Ge2O7Sr2Zn melilite by HSE06 → calculated least direct gap 5.03 eV, calculated band gap with spin-orbit coupling 5.03 eV; vs expt.: band gap = 4.31 eV (powder, 295 K, diffuse reflectance)
monoclinic FePO4·2H2O [No. 14] by r2SCAN+U shifted to the HSE06 gap → refractive index at 589 nm (nearly perpendicular to the ab plane) 1.69, refractive index at 589 nm (along b) 1.73, refractive index at 589 nm (at 10° from a) 1.73; vs expt.: refractive index = 1.72 (phosphosiderite, at 589 nm, mean index)
triclinic C12H10Br2O3 [No. 2] by r2SCAN+rVV10 shifted to the HSE06 gap → refractive index at 589 nm (at 27° from a) 1.64, refractive index at 589 nm (at 40° from c) 1.76, refractive index at 589 nm (at 46° from b) 1.92
monoclinic KTbP2O7·2H2O [No. 14] by r2SCAN → electron mass (at 3° from the normal to the ab plane) 0.55 m_e, electron mass (at 3° from a) 0.56 m_e, electron mass (along b) 0.57 m_e
monoclinic C6H10ClN3 [No. 15] by r2SCAN+rVV10 → hole mass (at 6° from the normal to the bc plane) 4.7 m_e, hole mass (along b) 10 m_e, hole mass (at 6° from c) 11 m_e
rhombohedral Al2NiS4 [No. 166] by r2SCAN+rVV10 → energy of formation -1.03 eV/atom
triclinic C36H36N2Si2 [No. 2] by r2SCAN+rVV10 → calculated least direct gap 1.65 eV
monoclinic nickel(III) fluoride [No. 5] by r2SCAN+U → mean Bader charge (Ni) 1.81 e, mean Bader charge (F) -0.60 e
orthorhombic Co2Sb2ScTa [No. 31] by r2SCAN → nearest neighbours (Ta–Co) 2.41 Å, nearest neighbours (Co–Sb) 2.51 Å, nearest neighbours (Sc–Co) 2.61 Å
orthorhombic Au2Ca5Pd2 [No. 64] by r2SCAN → interband ε2 (0.5 eV) 51, interband ε2 (0.75 eV) 40, interband ε2 (1 eV) 37, interband ε2 (1.25 eV) 24, interband ε2 (1.5 eV) 17, interband ε2 (2 eV) 11
Li2Cu3(SeO3)2(SeO4)2 [C2/c] by HSE06 → sizes of the largest moments within atomic spheres (Cu) 0.76 μB
tetragonal Ca2Mg2Sr [No. 127] by r2SCAN → reflectance (450 nm) 54 %, reflectance (550 nm) 66 %, reflectance (633 nm) 62 %, reflectance (650 nm) 63 %